Computed values

2H-PbI2 (space group #164) | PBE0@PBE | calculated band-gap energy 3.60 eV; vs experimental value: band gap = 2.32 eV (298 K, direct)
rock-salt RbH (space group Fm-3m), (110) surface, 6.3 Å film | revPBE+D3(BJ) | calculated band-gap energy 2.09 eV; vs experimental value: bulk RbH (Fm-3m): optical gap = 4.91 eV (at an unstated temperature, by optical transmission)
(101) tetragonal Zr2Ni surface (space group #140), 6.0-Å-thick slab | DFT-PBE | calculated band-gap energy 0.00 eV; vs experimental value: bulk Zr2Ni (I4/mcm): band gap = 0 eV (a metal, no gap)
trigonal PbHgTe2 (space group #156), two-dimensional (2D) nanosheet, thickness 1 layer | HSE06@PBE | calculated band-gap energy 1.18 eV
(001) monoclinic HfO2 surface (space group #14), 7.8-Å-thick slab | optB88-vdW | calculated band-gap energy 4.07 eV; vs experimental value: bulk HfO2 (monoclinic, P21/c): band gap = 5.8 eV
orthorhombic LaLuO2Cl2 (space group #74) | HSE06@PBE | calculated band-gap energy 6.69 eV
(100) marcasite-type RuAs2 surface (space group #58), 13.7-Å-thick slab | AM05 | calculated band-gap energy 0.00 eV; vs experimental value: bulk RuAs2 (Pnnm): band gap = 0.69 eV (powder, temperature-dependent resistivity)
(110) tetragonal TiTaRuCo surface (space group #99), 6.5-Å-thick slab | DFT-PBE | calculated band-gap energy 0.00 eV